germanium(IV) selenide (I-42d, No. 122), biaxially strained by -3% in the (110) plane / DFT-r2SCAN / lattice constant a 5.968 Å / lattice constant c 9.245 Å / density 4.660 g/cm³ / mean distance to the nearest neighbour 2.362 Å / shortest distance from Ge to its first shell of neighbours 2.362 Å / longest distance from Ge to its first shell of neighbours 2.368 Å [measured: unstrained GeSe2 (I-42d): a = 5.731, c = 9.691 Å (powder X-ray diffraction); unstrained GeSe2 (amorphous): density 4.16 g/cm³ (293 K)]
Cu2CdSnTe4 (I-42m), +0.75% uniaxial strain along [100] / DFT-HSE06 / volume 30.6 Å³ per atom
CdNb2O6 (C2/m) / DFT-r2SCAN / energy of formation -2.59 eV per atom
ZrNi2Si2 (I4/mmm, No. 139), -0.75% uniaxial strain parallel to [001] / DFT-r2SCAN / resistivity at 300 K 12.5 μΩ cm
Sc3AuZn3Si2 (P-62m) / DFT-r2SCAN / resistivity from phonons at 300 K (in the basal plane) 31.94 μΩ cm / resistivity from phonons at 300 K (along c) 15.72 μΩ cm / electron-phonon coupling constant λ 0.135 / electrons' mean free path at 300 K 14.71 nm
Sc6Al2O (Fm-3m) / DFT-PBEsol / density of states within about 0.2 eV of the Fermi level 0.943 states/eV per atom / shear modulus (Hill average) 53.04 GPa / Young's modulus (Hill average) 131.5 GPa / elastic constant C11 135.7 GPa / elastic constant C12 58.64 GPa / elastic constant C44 65.72 GPa
MgYScHfO6 (R3, No. 146) / DFT (LDA) (remark: doubtful: it includes the strain energy of another functional's geometry) / energy of formation -3.71 eV per atom
ZnTiIrGa (F-43m) / DFT (LDA) / hole mass (harmonic mean over directions) 0.511 m_e
SnHg2MgTe4 (I-4) / TASK / mean electron mass 0.46 electron masses
CoAl4 (I4/m, No. 87) / DFT-HSE06 / calculated band gap 0.00 eV
VSbO5 (C2/c, No. 15) / DFT-HSE06 / volume 14.4 Å³ per atom
bcc molybdenum, -1.5% uniaxial strain parallel to [001] / DFT-PBEsol / resistivity from phonons at 300 K (in the basal plane) 5.209 μΩ cm / resistivity from phonons at 300 K (along c) 5.127 μΩ cm / electron-phonon coupling constant λ 0.427 / electrons' mean free path at 300 K 12.82 nm [measured: unstrained Mo (Im-3m): resistivity 5.2 μΩ cm (bulk); unstrained Mo (bcc, Im-3m): electron–phonon coupling constant 0.41]
Ba4Se3Te (Pmmm) / MACE-MPA-0 (machine-learned potential) / energy of formation -1.98 eV per atom
RbNaMgZnAs2 (Pmm2, No. 25) / PBE0-1/3 (remark: doubtful: it includes the strain energy of another functional's geometry) / energy of mixing from RbNaMg2As2 and RbNaZn2As2 in the P4mm structure -7.414 meV/atom
LaNiSn (P63/mmc, No. 194) / DFT-PBEsol / energy of formation -0.58 eV per atom
LiCaZnF6 (P312) / mBEEF (remark: doubtful: a missing or small moment may come from starting with too little spin, or none) / calculated band gap 0.00 eV